DFT results

When CaRhN [P4/mmm] is calculated with r²SCAN, the formation energy is -0.72 eV/atom.

We ran mBJ on hexagonal CsSnCO3F [#187] (remark: doubtful) and found that its mean electron effective mass is 0.73 m_e.

We ran GGA-PBEsol on tetragonal Ca6AgAuAl4 [#139] and found that its formation energy is -0.31 eV/atom.

We ran HSE on cubic MgHfNi4 [#216] and found that its calculated band gap is 0.00 eV.

We ran AM05 on AuGeAs2 [C2/m] (at 20 GPa) and found that its volume is 16.4 Å³/atom.

When hexagonal SrMgAl4 [#191] (+1% uniaxial strain along [11-20]) is calculated with PET-MAD-S 1.6 (machine-learned potential) (remark: without LO-TO splitting), the highest zone-center phonon frequency is 316 cm-1.

When hexagonal SnSTe [#186] is calculated with HSE03+SOC, the density of states within about 0.2 eV of the Fermi level is 0.165 states/eV per atom.

When Hf2NbCN2 [I4/mmm] is calculated with GGA-PBEsol, the density of states within about 0.2 eV of the Fermi level is 0.278 states/eV per atom, the shear modulus (Hill average) is 180.3 GPa, the Young's modulus (Hill average) is 447.0 GPa, the elastic constant C11 is 552.3 GPa, the elastic constant C12 is 245.6 GPa and the elastic constant C13 is 107.0 GPa.

We ran optB88-vdW on trigonal IrNiCu [#156] and found that its calculated band gap is 0.00 eV.

We ran GGA-PBEsol on tetragonal LaAuIn5 [#123] and found that its density of states within about 0.2 eV of the Fermi level is 0.434 states/eV per atom, its shear modulus (Hill average) is 26.13 GPa, its Young's modulus (Hill average) is 69.10 GPa, its elastic constant C11 is 109.1 GPa, its elastic constant C12 is 32.06 GPa and its elastic constant C13 is 50.50 GPa.

When hexagonal CsZnP [#194] is calculated with DD-RSH-CAM, the calculated band gap is 1.40 eV.

When hexagonal Ba3BPO3 [#194] is calculated with r²SCAN (remark: doubtful: two programs disagree under PBEsol), the lattice thermal conductivity along the c axis at 300 K is 1.565 W/(m K) and the mean lattice thermal conductivity at 300 K with a single isotope of each element is 1.750 W/(m K).

When orthorhombic Rb2V2Br5Cl [#38] is calculated with GGA-PBEsol (remark: not the ground state), the largest spin moment on one atom is 2.518 μB.

We ran r²SCAN on hexagonal Ta2VC [#194] and found that its density of states within about 0.2 eV of the Fermi level is 0.974 states/eV per atom.

We ran GGA-PBEsol on orthorhombic TaNbNi [#46] and found that its density of states within about 0.2 eV of the Fermi level is 1.095 states/eV per atom, its shear modulus (Hill average) is 76.24 GPa, its Young's modulus (Hill average) is 205.1 GPa, its Drude plasma energy (mean over directions) is 3.827 eV, its resistivity times mean free path, ρλ (mean over directions) is 9.685 10⁻¹⁶ Ω m² and its Poisson's ratio (Hill average) is 0.345.

When monoclinic Sr2Ni2Ru2Si3Ge [#5] (-1.5% biaxial strain in the (001) plane) is calculated with r²SCAN (remark: without LO-TO splitting), the highest zone-center phonon frequency is 421 cm-1.

We ran r²SCAN on tetragonal RbMgH2F [#123] (+2.25% uniaxial strain along [110], other dimensions held) (remark: without LO-TO splitting) and found that its highest zone-center phonon frequency is 1049 cm-1.

When tetragonal AgSc2In [#123] is calculated with r²SCAN (remark: doubtful), the mean Fermi velocity is 3.082 10⁵ m/s.

When hexagonal NaScO2 [#194] is calculated with r²SCAN, the volume is 11.8 Å³/atom. In the lab, NaScO2 (R-3m) shows a volume of 11.77 Å³/atom (diffraction).

We ran PBEsol+D3(BJ) on trigonal InAl2N3 [#156] (-1.5% uniaxial strain along [0001]) and found that its energy relative to the unstrained cell is 2.863 meV/atom and its uniaxial stress, positive in tension is -5.061 GPa.

When orthorhombic CaSnTi2O6 [#38] is calculated with GGA-PBEsol, the long-wavelength refractive index (mean over directions) is 2.395.

We ran r2SCAN+D3(BJ) on Ta6Te3S [Amm2] and found that its volume is 21.4 Å³/atom.

We ran r²SCAN on La4Sc [R-3m] (at 1.5 GPa) and found that its volume is 32.5 Å³/atom.

We ran vdW-DF2 on tetragonal Na2PbOTe [#123] (on the lattice of Na2CdOTe) and found that its reflectance at 589 nm is 40.47 %, its refractive index at 589 nm is 3.932, its extinction coefficient at 589 nm is 1.448 and its refractive index at 193 nm is 1.426.

We ran HSE on orthorhombic La3P2Se [#71] and found that its elastic Debye temperature is 319.1 K.

We ran r²SCAN on cubic LiHfRhSi [#216] (remark: doubtful: two programs disagree under PBEsol) and found that its mean electron effective mass is 1.03 m_e.

When hexagonal Zr5C2N3 [#187] is calculated with PET-OMat-S (machine-learned potential), the formation energy is -0.92 eV/atom.

When orthorhombic Sr2MgBi2 [#36] is calculated with HSE, the calculated smallest direct gap is 0.976 eV.

We ran MACE-MPA-0 (machine-learned potential) on tetragonal Hf3Ru2Cu [#123] (remark: without LO-TO splitting) and found that its highest zone-center phonon frequency is 166 cm-1.

We ran LDA on rhombohedral LaInTe2 [#160] and found that its calculated band gap is 0.16 eV.

When tetragonal Y3O4I [#123] is calculated with optB88-vdW, the mean electron effective mass is 0.90 m_e.

We ran r2SCAN+D4 on MgInAlSe2S2 [C2] and found that its volume is 25.3 Å³/atom.